DFT results

We ran PET-OMat-S (machine-learned potential) on InGaAlN3 (P3m1) (remark: without LO-TO splitting) and found that its top optical phonon is 749 cm⁻¹. We ran rev-vdW-DF2 on AlB2-type zirconium diboride and found that its density of states within about 0.2 eV of the Fermi level is 0.104 states/eV per atom. When a freestanding sheet of ordered WS1.5Se0.5 (in-plane strain: +0.75%, biaxial) is calculated with PET-OMat-S (machine-learned potential), the energy relative to the unstrained cell is 1.638 meV/atom and the mean in-plane stress, positive in tension is 1.156 N/m. When rhombohedral ordered Si0.5Ge0.5 (R-3m, no. 166) (uniaxially strained by +2% along [11-20], zero transverse strain) is calculated with DFT (PBE), the lowest optical phonon at the zone centre (negative if imaginary) is 76.58 cm⁻¹. We ran DFT (PBE) on hexagonal zirconium tungsten nitride (ZrWN2) (P-6, no. 174) ((10-10)-plane biaxial strain: -0.5%) and found that its density of states within about 0.4 eV of the Fermi level is 0.163 states/eV per atom, its energy relative to the unstrained cell is 1.072 meV/atom and its mean in-plane stress, positive in tension is -2.745 GPa. Measurements on Pd7Se2 (P21/c) find a = 5.495, b = 5.37, c = 9.441 Å (diffraction, on the paper's own axes). We ran DFT (PBEsol) on monoclinic palladium selenide (Pd7Se2) (P2_1/c, no. 14) ((010)-plane biaxial strain: -2.4%) and found that its lattice constant a is 5.397 Å, its lattice constant b is 5.525 Å, its lattice constant c is 9.131 Å, its density is 11.04 g/cm³, its mean distance to the nearest neighbour is 2.463 Å and its shortest distance from Se to its first shell of neighbours is 2.437 Å. When anti-K2NiF4-type Ca4As2O (ε_[001] = -1%, uniaxial) is calculated with MACE-MPA-0 (machine-learned potential), the lowest optical phonon at the zone centre (negative if imaginary) is 85.96 cm⁻¹. We ran PBE0 on tetragonal copper indium gallium selenide (Cu3In2GaSe6) (P-4m2, no. 115) and found that its calculated band gap is 1.45 eV. Experimentally, Sr6GaN5 (P63/mcm) has a volume of 20.85 Å³/atom (173 K, diffraction). When hexagonal strontium gallium nitride (Sr6GaN5) (P6_3/mcm, no. 193) is calculated with DFT (PBE), the volume is 21.2 Å³ per atom. We ran DFT (r2SCAN) on NbMo3Te8 (P-6m2) (remark: doubtful: it includes the strain energy of another functional's geometry) and found that its energy of formation is -0.36 eV per atom. When SnGeSi14 (P-42m) is calculated with DFT (PBE), the volume is 21.4 Å³ per atom. Experiment gives unstrained SrTiO3 (cubic, Pm-3m) a density of 5.116 g/cm³ (single crystal, 293 K). We ran DFT (PBE) on cubic SrTiO3 (Pm-3m) (+2% biaxial strain in the (001) plane) and found that its density is 4.840 g/cm³, its mean distance to the nearest neighbour is 2.143 Å, its shortest distance from Sr to its first shell of neighbours is 2.799 Å, its longest distance from Sr to its first shell of neighbours is 2.843 Å and its strain normal to the (001) plane is -1.162 %. When orthorhombic barium titanium tin oxide (Ba2TiSnO6) (Pmm2, no. 25) ((001)-plane biaxial strain: +2%) is calculated with PBEsol0, the calculated smallest direct gap is 3.970 eV. As measured, SiC (F-43m) has a shear modulus of 186 GPa (β), a Young's modulus of 414 GPa (polycrystal, chemically vapor-deposited), a C11 of 399 GPa (3C, Brillouin spectroscopy), a C12 of 142 GPa (β, single crystal, 298 K) and a C44 of 256 GPa (β, single crystal, 298 K). We ran DFT (PBE) on 3C-silicon carbide (F-43m, no. 216) and found that its shear modulus (Hill average) is 184.8 GPa, its Young's modulus (Hill average) is 429.9 GPa, its elastic constant C11 is 382.2 GPa, its elastic constant C12 is 127.9 GPa and its elastic constant C44 is 237.4 GPa. We ran PET-OMat-S (machine-learned potential) on RuCuAl12 (Amm2) and found that its volume is 16.0 Å³ per atom. When HgMnSSe (R3m) (on the lattice of CdMnSSe) is calculated with DFT-LDA, the density of states within about 0.2 eV of the Fermi level is 0.546 states/eV per atom, the mean Fermi velocity is 4.160 10⁵ m/s, the spin polarisation near the Fermi level is 2.04 % and the largest spin moment on one atom is 3.374 μB. When AgInSSe (Cc) (on the lattice of AgGaSSe) is calculated with DFT (PBEsol), the hole mass (harmonic mean over directions) is 0.204 m_e. Measurements on CaS (NaCl structure, Fm-3m) at ambient pressure find a band gap of 4.43 eV (2 K, indirect, X-Gamma). When rock-salt CaS (Fm-3m) (at 0.5 GPa) is calculated with DFT-LDA, the calculated band gap is 2.14 eV. We ran DFT (PBEsol) on tetragonal intermetallic La2Rh2In (P4/mbm, no. 127) (lattice fixed to that of La2Rh2Cd) and found that its density of states within about 0.2 eV of the Fermi level is 0.593 states/eV per atom. We ran DFT (PBEsol) on trigonal calcium zinc phosphide (CaZn2P2) (P-3m1, no. 164) and found that its lowest optical phonon at the zone centre (negative if imaginary) is 88.89 cm⁻¹. When monoclinic ordered Ta0.5Nb0.5O2 (P2_1/c, no. 14) is calculated with DFT (PBE) (remark: doubtful: it includes the strain energy of another functional's geometry), the energy of formation is -2.68 eV per atom. When rhombohedral intermetallic Ta2MoCo9 (R3m, no. 160) is calculated with MACE-MPA-0 (machine-learned potential) (remark: without LO-TO splitting), the top optical phonon is 271 cm⁻¹. When tetragonal cobalt nickel silicide (CoNi2Si2) (I4/mmm, no. 139) (pressure: 3 GPa) is calculated with DFT (PBE), the lattice constant a is 3.406 Å, the lattice constant c is 10.40 Å, the density is 6.397 g/cm³, the mean distance to the nearest neighbour is 2.328 Å and the mean distance from the Co site to its 16 nearest neighbours is 2.882 Å. When trigonal C2 Si1 Ta1 (P3m1, no. 156) is calculated with rev-vdW-DF2, the volume is 12.3 Å³ per atom. When rhombohedral Ge1 Mg2 O6 Sn1 (R3, no. 146) ((11-20) biaxial strain, ε∥ = +2%, ε⊥ = 0) is calculated with HSE06@PBE, the calculated smallest direct gap is 3.498 eV. When In2O3 (Ia-3) is measured, the electron mass is 0.3 m_e (crystalline). We ran revTPSS on orthorhombic In2O3 (indium(III) oxide) (Pbcn, no. 60) and found that its mean electron mass is 0.12 electron masses. When unstrained PbTiO3 (P4mm) is measured, the density is 7.9 g/cm³ (single crystal). When orthorhombic PbTiO3 (PTO) (Amm2, no. 38) ((100)-plane biaxial strain: -2%) is calculated with DFT (PBE), the lattice constant a is 3.968 Å, the lattice constant b is 5.585 Å, the lattice constant c is 5.749 Å, the density is 7.902 g/cm³, the mean distance to the nearest neighbour is 1.993 Å and the shortest distance from Pb to its first shell of neighbours is 2.446 Å. When ScLuGa2O6 (P-3m1) is calculated with DFT (PBE), the volume is 11.8 Å³ per atom. When VBiAl2O6 (R3) (on the lattice of ScBiAl2O6) is calculated with DFT (PBEsol), the net moment is 0.20 μB per atom. When cubic intermetallic Hf3Ag (Pm-3m, no. 221) is calculated with PET-OMat-S (machine-learned potential) (remark: without LO-TO splitting), the top optical phonon is 145 cm⁻¹. When Ca2AlSb (Amm2) is calculated with LAK, the density of states within about 0.2 eV of the Fermi level is 0.539 states/eV per atom and the mean Fermi velocity is 3.330 10⁵ m/s. We ran DFT (PBEsol) on monoclinic indium gallium aluminum nitride (In4GaAlN6) (Cm, no. 8) (ε_[001] = -2%, uniaxial) and found that its longest distance from N to its first shell of neighbours is 2.166 Å and its mean transverse strain is 0.676 %.